We ran r2SCAN+U on CaCo3O4 (space group Pnma) and found that its V/N is 13.0 A^3/atom.
We ran r²SCAN on rhombohedral Sn₅Cu₄K₄Sb₇ (space group R3m, No. 160) and found that its theoretical density is 5.21 g cm⁻³, its energy relative to competing phases is 21 meV/atom, its cohesive energy of the solid is 2.90 eV per atom and its density of states at the Fermi level is 0.30 per eV per atom.
We ran HSE on cubic CoCs₃F₆ (space group Fm3̄m, No. 225) and found that its calculated direct band gap is 5.49 eV.
We ran GGA-PBE on tetragonal IrBa₂H₅ (space group P4/nmm, No. 129) and found that its magnetic moment is 0.00 Bohr magnetons per atom.
When RbZn4As3 (space group P-6m2) is calculated with r2SCAN+rVV10, the theoretical density is 5.31 g cm⁻³, the energy relative to competing phases is 32 meV/atom and the cohesive energy of the solid is 2.44 eV per atom.
We ran r2SCAN+rVV10 on orthorhombic AuNa₂KO₂ (space group Pnnm, No. 58) and found that its V/N is 17.5 A^3/atom. As measured, it has a volume of 18.71 Å³/atom (diffraction).
We ran r²SCAN on Ba2MnFeO5 (space group Cc) and found that its calculated bandgap energy is 1.38 eV.
When LaBiF8 (space group Cccm) is calculated with r²SCAN, the theoretical density is 4.49 g cm⁻³, the energy relative to competing phases is 29 meV/atom and the cohesive energy of the solid is 4.26 eV per atom.
When Au2TlP2 (space group Cmcm) is calculated with r2SCAN+rVV10, the theoretical density is 10.50 g cm⁻³, the energy relative to competing phases is -72 meV/atom, the cohesive energy of the solid is 3.59 eV per atom and the density of states at the Fermi level is 0.28 per eV per atom.
When tetragonal Co₂CeSi₂ (space group I4/mmm, No. 139) is calculated with r²SCAN, the bulk elastic modulus is 129 GPa.
We ran GGA-PBE on rhombohedral Al₂LiB₂ (space group R3̄m, No. 166) and found that its theoretical density is 2.25 g cm⁻³, its energy relative to competing phases is 69 meV/atom, its cohesive energy of the solid is 4.28 eV per atom and its density of states at the Fermi level is 0.25 per eV per atom.
When hexagonal Sn₃Pt₃Lu₂ (space group P6₃/mcm, No. 193) is calculated with r²SCAN, the V/N is 21.8 A^3/atom.